Q: What does r2SCAN+rVV10 give for Pt4Ag17Se11 in P-3, trigonal (spin polarisation off)?
A: The atomic volume is 19.6 A^3/atom.

Q: What does r2SCAN give for GaPtSi in P4/nmm, tetragonal?
A: The atomic volume is 16.6 A^3/atom.

Q: What does r2SCAN+U give for K2V3O8 in P4bm?
A: The atomic volume is 16.0 A^3/atom.

Task: estimate the r2SCAN result for WN2 in P-6m2, hexagonal.
Answer: atomic volume 9.5 A^3/atom
Experiment gives WN2 (R-3m) a volume of 13.18 Å³/atom (diffraction).

Task: estimate the r2SCAN result for Mn2CrK3P3 in Cmme, orthorhombic.
Answer: atomic volume 22.8 A^3/atom

Task: estimate the r2SCAN+rVV10 result for Ni3WP4 in Pmmn, orthorhombic (spin polarisation off).
Answer: atomic volume 13.0 A^3/atom

Q: What does r2SCAN+U give for PdCuO2 in Cmme, orthorhombic?
A: The atomic volume is 11.6 A^3/atom.

Q: What does r2SCAN+rVV10 give for VScCoS4 in Cm, monoclinic?
A: The atomic volume is 17.3 A^3/atom.

Task: estimate the r2SCAN+U result for Ti3O4 in Pmmm.
Answer: atomic volume 10.8 A^3/atom

Task: estimate the r2SCAN result for PdGaAlO5 in Pnnm.
Answer: atomic volume 12.3 A^3/atom

Task: estimate the r2SCAN result for NiGe3 in P-1, triclinic.
Answer: atomic volume 18.2 A^3/atom

Q: What does r2SCAN+rVV10 give for W2Au3P5 in Pmn21?
A: The atomic volume is 16.2 A^3/atom.